Simulation summary

According to PET-OMAD-S+D3(BJ) (machine-learned potential), Mg2SnSiN4 (space group I-4) (remark: without LO-TO splitting) has a highest Γ-point phonon frequency of 773 1/cm.
At the GGA-PBEsol level, PtCu3Al6 (space group Pm) shows a V/N of 14.9 Å³ per atom.
According to GGA-PBE, Ho3Co6In5 (space group Immm) has an a of 4.280 Å, a b of 9.572 Å and a length of lattice vector c of 12.65 Å.
According to r2SCAN+D3(BJ)-ATM, MgHfSi2O7 (space group C2) (-2.4% biaxial strain in the (010) plane) has an electron effective mass of 0.84 m0.
According to PET-OMat-S (machine-learned potential), Pd2In7Sn3 (space group P3m1) has a V/N of 26.3 Å³ per atom.
According to PET-OMAD-S (machine-learned potential), HfTiNbN3 (space group P3m1) has a lowest q = 0 optical phonon frequency ν_opt (minus sign if imaginary) of 121.7 1/cm.
According to LDA, hcp Fe (space group P63/mmc) has a V/N of 9.6 Å³ per atom. Measurements on Fe (Im-3m) find a volume of 11.78 Å³/atom (diffraction).
At the vdW-DF-cx level, Bi2RuAlO6 (space group P4/mmm) shows a V/N of 11.6 Å³ per atom.